formula & symmetry & functional & remark & result & experiment \\
\hline
CaNdAlO4 & Cmmm & r²SCAN & - & calculated density 5.56 g/cm^3; E_compound − E_competing phases 21 meV atom⁻¹ & CaNdAlO4 (K2NiF4 type, I4/mmm): density = 5.52 g/cm³ \\
BeB12H12 & I4/mcm & r²SCAN & - & bulk modulus B 8 GPa & - \\
PdTe3 (0001) surface & P63mc & r2SCAN+rVV10 & - & surface formation energy 0.26 J/m^2 & - \\
Na2LiAgP2O7 & C2221 & HSE & - & calculated smallest valence-to-conduction band separation at the same k-point 4.99 eV & - \\
CsCuS4 & P212121 & r²SCAN & - & V/N 26.8 Å³/atom & volume = 25.62 Å³/atom (diffraction) \\
Cu7Sn6 & R32 & r²SCAN & - & V/N 17.8 Å³/atom & - \\
NaCl-type sodium hydride & - & r2SCAN+rVV10 & - & formation enthalpy -0.31 eV atom⁻¹ & formation enthalpy = -56.3 kJ/mol (at 298 K, from a table of selected values) \\
ThTe4 & I422 & r2SCAN+rVV10 & - & calculated density 7.10 g/cm^3; E_compound − E_competing phases 162 meV atom⁻¹; cohesion energy 4.02 eV atom⁻¹ & - \\
α-yttrium trialuminide & - & r²SCAN & - & calculated density 3.60 g/cm^3; E_compound − E_competing phases -27 meV atom⁻¹; cohesion energy 4.20 eV atom⁻¹; DOS at EF 0.34 per eV per atom & YAl3 (phase not stated): density = 3.613 g/cm³ (X-ray density) \\
Sc6Ge5Se18 & P-3m1 & r2SCAN+rVV10 & the magnetic order is undecided & total magnetic moment per atom 0.04 μ_B/atom & - \\
ScNi3Cu2 (210) surface & P213 & r²SCAN & - & workfunction 3.96 eV & - \\
Ca4ThGe3 (10-11) surface & P-31m & r²SCAN & - & surface formation energy 0.88 J/m^2 & - \\
AlTiO3 & C2 & r2SCAN+U & - & formation enthalpy -3.24 eV atom⁻¹ & - \\
tetragonal YOF & P4/nmm & G0W0 with spin-orbit coupling & - & calculated electronic band gap 7.35 eV & YOF (R-3m): band gap = 7.2 eV (powder) \\
CuAu-ordered Ga2SbAs & P-4m2 & r2SCAN+rVV10 & - & modulus of rigidity 40 GPa; modulus of elasticity 99 GPa & - \\
cerium monosilicide (CeSi) & I41/amd & r²SCAN & - & total magnetic moment per atom 0.00 μ_B/atom & CeSi (orthorhombic FeB-type, Pnma): saturation moment per atom = 0.875 μB (single crystal) \\